DFT results

WC-type NbN [P-6m2], -1% biaxial strain in the (0001) plane; DFT-PBEsol; lowest optical phonon at the zone centre (negative if imaginary) 537.8 cm⁻¹
GaP [P6_3/mmc, hexagonal]; rev-vdW-DF2 (remark: without LO-TO splitting); highest zone-center phonon 437 cm-1 [observed: GaP (F-43m): highest zone-centre phonon = 364.2 cm⁻¹ (far-infrared ellipsometry)]